DFT results

Q: What does DFT (LDA) give for AgAuCl₄ in No. 15 (remark: doubtful: it includes the strain energy of another functional's geometry)?
A: The energy of formation is -0.49 eV per atom.

Task: estimate the GFN1-xTB (tight binding) result for In2GaP3 in P3m1.
Answer: lowest optical phonon at the zone centre (negative if imaginary) 33.54 cm⁻¹

Task: estimate the DFT (r2SCAN) result for Cd₂Ge₂AsP₃ in No. 5 (-2% uniaxial strain parallel to [100]).
Answer: volume 22.9 Å³ per atom

Q: What does GLLB-SC give for FeSi-type RuSi in No. 198 (-1% uniaxial strain parallel to [110])?
A: The computed band gap is 0.22 eV.
Experiment gives unstrained RuSi (P213) a band gap of 0.31 eV (activated resistivity).

Task: estimate the DFT (PBEsol) result for MoZr₃Nb₂N₆ in No. 187 (remark: without LO-TO splitting).
Answer: top optical phonon 654 cm⁻¹

Task: estimate the DFT (LDA) result for PtAl6 in C2/m.
Answer: volume 15.2 Å³ per atom

Q: What does hybrid DFT (HSE06) give for Ga2NAs in P-4m2 (+4.5% shear strain between [110] and [001])?
A: The computed smallest direct gap is 0.551 eV, the energy relative to the unstrained cell is 8.103 meV/atom and the shear stress is 3.494 GPa.

Q: What does DFT (PBEsol) give for CaCdOS in P63mc?
A: The static permittivity is 11.5.

Task: estimate the BLYP result for SrPtAl in No. 189 (remark: doubtful: it includes the strain energy of another functional's geometry).
Answer: energy of formation -0.96 eV per atom

Task: estimate the DFT (PBEsol) result for KLiWO₄ in No. 82.
Answer: bulk modulus 20 GPa

Task: estimate the MACE-MPA-0 (machine-learned potential) result for TiRhP in No. 189.
Answer: elastic constant C44 79.89 GPa, Poisson's ratio (Hill average) 0.315, longitudinal speed of sound in a polycrystal 6.122 km/s, transverse speed of sound in a polycrystal 3.181 km/s and elastic Debye temperature 441.9 K

Task: estimate the PET-OMat-S (machine-learned potential) result for Cu₃Pt in No. 166.
Answer: energy of formation -0.04 eV per atom
In experiments on Cu3Pt (Pm-3m), the formation enthalpy is -43.19 kJ/mol (powder, direct synthesis calorimetry).

Q: What does DFT (PBEsol) give for Li₂GaRhO₄ in No. 10 (lattice fixed to that of Li₂InRhO₄)?
A: The computed smallest direct gap is 1.304 eV.

Q: What does DFT (r2SCAN) give for TiPd₂ in No. 71?
A: The energy of formation is -0.66 eV per atom.

Q: What does DFT (r2SCAN) give for Ge₃N₄ in No. 159 (+2.4% uniaxial strain parallel to [112̄0])?
A: The static permittivity is 9.2.
In the lab, Ge3N4 (amorphous) shows a static permittivity of 8 (CVD film).

Task: estimate the DFT (r2SCAN) result for RuNiAgAl2 in I4mm (+1.5% biaxial strain in the (001) plane).
Answer: strain normal to the (001) plane -1.591 %

Q: What does hybrid DFT (HSE06) give for Nb₃Ti₃Ge₂Si in No. 189?
A: The volume is 16.0 Å³ per atom.

Task: estimate the rVV10 result for Nb₂SiP in No. 99.
Answer: volume 16.2 Å³ per atom

Q: What does DFT (PBEsol) give for MgGa₂SnN₄ in No. 121?
A: The hole mass (harmonic mean over directions) is 0.354 m_e, the shear modulus (Hill average) is 77.64 GPa, the Young's modulus (Hill average) is 199.8 GPa, the elastic constant C11 is 209.2 GPa and the elastic constant C12 is 126.6 GPa.

Task: estimate the DFT (r2SCAN) result for GaB4As3PSb in P1.
Answer: mean distance from As to its 3 nearest neighbours 2.097 Å

Q: What does G0W0+BSE give for rock-salt SrTe?
A: The refractive index at 589 nm with excitons is 2.529.
Experimentally, it has a refractive index of 2.41 (at 589 nm).

Q: What does DFT (PBEsol) give for MgTe in No. 8?
A: The highest zone-centre vibration of the computed cell is 275.1 cm⁻¹.

Q: What does HSE12s give for PdNiAs in No. 189?
A: The computed band gap is 0.00 eV.

Task: estimate the M06 result for tetragonal SiS2 in I-42d (+1.6% biaxial strain in the (110) plane, other dimensions held).
Answer: computed band gap 5.10 eV

Task: estimate the DFT (r2SCAN) result for In₂Ga₅N₄As₃ in No. 8.
Answer: volume 16.7 Å³ per atom

Q: What does DFT (r2SCAN) give for Sb₂Ga₂S₅Se in No. 5 (remark: without LO-TO splitting)?
A: The top optical phonon is 386 cm⁻¹.

Task: estimate the SOGGA result for Ga2Se3 in I41md.
Answer: static permittivity 9.0

Q: What does hybrid DFT (HSE06) give for TaAg₂Cu₃ in No. 99 (pressurized to 4 GPa) (remark: without LO-TO splitting)?
A: The top optical phonon is 223 cm⁻¹.

Task: estimate the hybrid DFT (HSE06) result for CuAlSnTe₄ in No. 82.
Answer: lowest optical phonon at the zone centre (negative if imaginary) 53.47 cm⁻¹

Task: estimate the DFT (PBEsol) result for Pb₃ZnS₂Te₂ in No. 160.
Answer: hole mass (harmonic mean over directions) 0.678 m_e

Task: estimate the hybrid DFT (HSE06) result for NiAuIn in No. 216.
Answer: volume 18.2 Å³ per atom

Task: estimate the r²SCAN+D3(BJ) result for BiN₂F₅ in No. 71.
Answer: lattice constant a 4.278 Å, density 3.908 g/cm³, mean distance to the nearest neighbour 1.767 Å, shortest distance from F to its first shell of neighbours 1.963 Å and longest distance from F to its first shell of neighbours 2.139 Å